[PBE] AlB2-type TiB2 [P6/mmm]: volume = 8.6 Å³ per atom; vs experiment: volume = 8.55 Å³/atom (diffraction)